Computed values

When C9H5N2NiS2 in C2/c is calculated with r2SCAN+rVV10, the theoretical smallest valence-to-conduction band separation at the same k-point is 0.78 eV.
When NaLaTe2O8 in I-4 is calculated with DFT-HSE06, the theoretical smallest valence-to-conduction band separation at the same k-point is 4.32 eV, the theoretical fundamental gap including spin–orbit effects is 4.31 eV and the theoretical min. direct gap (incl. SOC) is 4.31 eV.
When FrIn(SeO4)2 in P-3 is calculated with DFT-HSE06, the theoretical smallest valence-to-conduction band separation at the same k-point is 5.13 eV, the theoretical fundamental gap including spin–orbit effects is 4.90 eV and the theoretical min. direct gap (incl. SOC) is 5.08 eV.
We ran DFT-HSE06 on Ba2La2MgTi3O12 in R-3m and found that its theoretical smallest valence-to-conduction band separation at the same k-point is 3.93 eV and its theoretical fundamental gap including spin–orbit effects is 3.92 eV.
We ran r2SCAN+rVV10 on K3LaEr2S6 in C2/m (remark: 4f levels left out) and found that its theoretical smallest valence-to-conduction band separation at the same k-point is 3.07 eV.
We ran r2SCAN+U on La2CuFeO6 in C2/m and found that its theoretical smallest valence-to-conduction band separation at the same k-point is 0.93 eV.
We ran DFT-HSE06 on Ni2Pd3O8 in C2/m and found that its theoretical smallest valence-to-conduction band separation at the same k-point is 2.53 eV.
We ran DFT-HSE06 on KCaMoCl6 in P-31c and found that its theoretical smallest valence-to-conduction band separation at the same k-point is 4.13 eV.
When TlNpO3 in P4/mbm is calculated with DFT-HSE06, the theoretical smallest valence-to-conduction band separation at the same k-point is 2.70 eV.
When TlMgScCl6 in P-31c is calculated with DFT-HSE06, the theoretical smallest valence-to-conduction band separation at the same k-point is 4.63 eV, the theoretical fundamental gap including spin–orbit effects is 4.47 eV and the theoretical min. direct gap (incl. SOC) is 4.58 eV.
We ran DFT-HSE06 on C13H12N4O in P-1 and found that its theoretical smallest valence-to-conduction band separation at the same k-point is 3.61 eV and its theoretical fundamental gap including spin–orbit effects is 3.60 eV.
When boron subarsenide (B6As) is calculated with GW (G0W0 from r2SCAN), the theoretical smallest valence-to-conduction band separation at the same k-point is 3.73 eV, the QP weight at the VBM is 0.80, the CBM quasiparticle weight Z is 0.82, the theoretical fundamental gap including spin–orbit effects is 3.57 eV and the theoretical min. direct gap (incl. SOC) is 3.74 eV. In the lab, it shows a band gap of 3.47 eV. In the lab, B6As (R-3m) shows a smallest direct gap of 3.46 eV (film, room-temperature spectroscopic ellipsometry).